| Crystal | Space group | Case | experiment | Theory | Remark | Result |
|---|---|---|---|---|---|---|
| PbV$_{2}$O$_{6}$ (lead metavanadate) | C2/m | - | - | r2SCAN+U, at 0 K, by one route | - | spontaneous polarization 0 μC cm⁻² |
| AuVO3 | Pm-3m | - | - | DFT (r2SCAN) | - | G 60 GPa; Young's modulus 166 GPa |
| Tl8YBi7O16 | P2 | - | - | r2SCAN with the gap of HSE06, with independent particles | - | k (film, λ = 633 nm) 0.00; 633 nm refractive index (RI) of the film 2.44 |
| kesterite-type CZGSe | - | temperature: 300 | Cu2ZnGeSe4 (phase not stated): thermal conductivity = 3.21 W/(m K) (300 K) | Boltzmann equation in r2SCAN | - | r2SCAN direction-averaged lattice thermal conductivity κ$_{L}$ at 300 K 6.4 W/mK; lattice thermal conductivity along the least conductive direction at 300 K (BTE, r2SCAN) 6.38 W/mK; r2SCAN Boltzmann-transport lattice thermal conductivity anisotropy (highest/lowest direction) at 300 K 1.01; average phonon broadening relative to mode frequency at 300 K from the BTE with the r2SCAN functional 2.18 %; off-diagonal fraction κ$_{OD}$/κ$_{L}$ at 300 K (BTE, r2SCAN) 2.02 % |
| Cu$_{2}$BeTiSe$_{4}$ | P$\bar{4}$2m | temperature: 300 | - | Boltzmann equation in PET-MAD, on a structure that the potential relaxed and DFT didn't | - | average lattice thermal conductivity at 300 K from the Boltzmann transport equation with a machine-learned potential 5.77 W/mK; MLIP-BTE lattice thermal conductivity κ$_{L}$ in the best-conducting direction at 300 K 6.81 W/mK; phonon thermal conductivity κ$_{ph}$ in the direction where it is lowest, from the Boltzmann equation with an ML potential at 300 K 5.25 W/mK; lattice thermal conductivity anisotropy ratio κ$_{max}$/κ$_{min}$ at 300 K (BTE, machine-learned potential) 1.30; isotropic average of κ$_{l}$ at 300 K in the absence of isotopic disorder (MLFF-based Boltzmann transport calculation) 5.91 W/mK; phonon ⟨Γ/ω⟩ at 300 K (MLIP, BTE) 1.45 % |
| CaOs$_{3}$B$_{2}$ | P6/mmm | - | - | DFT (r2SCAN) | - | G 95 GPa; Young's modulus 254 GPa |
| PbBi6S4 | R-3m | - | - | DFT (r2SCAN) | - | net magnetic moment μ 0.00 μB/atom |
| KErO$_{2}$ | R$\bar{3}$m | - | - | DFT (r2SCAN) | - | formation energy per atom -3.08 eV per atom |
| GaSiCN | P3m1 | - | - | DFT (r2SCAN) | - | optical dielectric constant calculated with r2SCAN 5.88 |
| AlBO3 | Cmcm | temperature: 300 | - | Boltzmann equation in the hybrid HSE06 | - | direction-averaged lattice thermal conductivity κ$_{lat}$ at 300 K from the HSE06 phonon BTE 33.30 W/mK; κ$_{L}$ along the lowest-κ direction at 300 K (HSE06, BTE) 25.48 W/mK; HSE06 Boltzmann-transport lattice thermal conductivity anisotropy (highest/lowest direction) at 300 K 1.84; mean relative phonon linewidth at 300 K (BTE, HSE06) 0.82 %; relative coherence contribution to the lattice thermal conductivity at 300 K (BTE, HSE06) 0.89 % |
| BeSiS$_{3}$ | C222 | - | - | r2SCAN+rVV10 | - | mass density 2.50 g/cm³; E$_{hull}$ (compound itself excluded from the hull) 56 meV/atom; atomization energy per atom 4.47 eV per atom |
| Nd$_{14}$Cu$_{2}$P$_{6}$S$_{7}$ | Pmmm | - | - | DFT (r2SCAN) | - | bulk modulus B 88 GPa |
| Mg$_{2}$Hf$_{3}$Ge$_{3}$ | P6$_{3}$/mcm | - | - | DFT (r2SCAN) | - | G 56 GPa; Young's modulus 144 GPa |
| ScTi$_{2}$B$_{2}$N$_{2}$ | P$\bar{6}$m2 | - | - | DFT (r2SCAN) | - | formation energy per atom -1.61 eV per atom |
| Mg$_{6}$Ti$_{2}$VO$_{5}$N$_{4}$ | P2/c | - | - | DFT (r2SCAN) | - | mass density 4.20 g/cm³; E$_{hull}$ (compound itself excluded from the hull) 6 meV/atom; atomization energy per atom 5.57 eV per atom |
| Ti3Pt3GaGeSi | Cm | - | - | DFT (r2SCAN) | - | mass density 9.54 g/cm³; E$_{hull}$ (compound itself excluded from the hull) 42 meV/atom; atomization energy per atom 5.65 eV per atom; electronic density of states at the Fermi level N(E$_{F}$) 0.77 per eV per atom |
| Tm$_{2}$Te$_{3}$ (thulium(III) telluride) | Fddd | - | - | r2SCAN+rVV10 | - | formation energy per atom -1.64 eV per atom |
| Cu$_{3}$TaSe$_{2}$S$_{2}$ | Cmm2 | temperature: 600, bands: hse06, carriers: holes, doping: 19 | - | AMSET without the carriers' screening of phonons (r2SCAN's bands fitted to HSE06's, with spin-orbit coupling) | - | AMSET hole drift mobility at T = 600 K 109 cm²/(V s); hole mobility μ$_{h}$ at 600 K along the second-highest-mobility axis (AMSET) 102 cm²/(V s); relative contribution of polar optical phonons to hole scattering in the pure crystal at 600 K 89 %; 1/τ$_{POP}$ (holes, pure crystal, 600 K) 16.4 per ps; μ$_{p}$ from AMSET at 600 K and 10¹⁹ holes/cm³ 37 cm²/(V s); hole conductivity σ$_{p}$ from AMSET (10¹⁹ holes/cm³, 600 K) 60 S/cm |
| Cu$_{4}$Si$_{5}$S$_{8}$ | I$\bar{4}$m2 | - | - | hybrid DFT (HSE06) | - | mean atomic volume 24.9 Å3/atom |
| Nb$_{3}$Re$_{4}$Al$_{2}$ | I4/mmm | spin-orbit: if heavy | - | the bands' velocities (r2SCAN, with PBEsol's spin-orbit correction) | - | Drude plasma frequency calculated with r2SCAN 3.33 eV |
| Ta$_{2}$O$_{3}$Cl$_{3}$ | P4/mmm | gap: G0W0, wavelength: 589, thickness: 500 | - | r2SCAN with independent particles and G0W0's gap, where absorption reaches 1 per μm | by direct transitions alone, 0.10 eV above the indirect gap | photon energy at α = 1 × 10⁴ cm⁻¹ 2.74 eV |
| CrB$_{2}$ (chromium diboride) | P6$_{3}$/mmc | - | CrB2 (P6/mmm): volume = 7.82 Å³/atom (diffraction) | DFT (r2SCAN) | - | mean atomic volume 7.8 Å3/atom |
| CaSm$_{2}$Se$_{4}$ | I$\bar{4}$2d | - | - | HSEsol | - | formation energy per atom -2.20 eV per atom |
| Lu$_{2}$PdSi$_{3}$ | Pmma | - | - | r2SCAN, with a core hole | - | mean Pd 3d5/2 core-level binding energy from core-hole calculations 337.42 eV; range of Pd 3d5/2 core-level binding energies across sites 0.00 eV |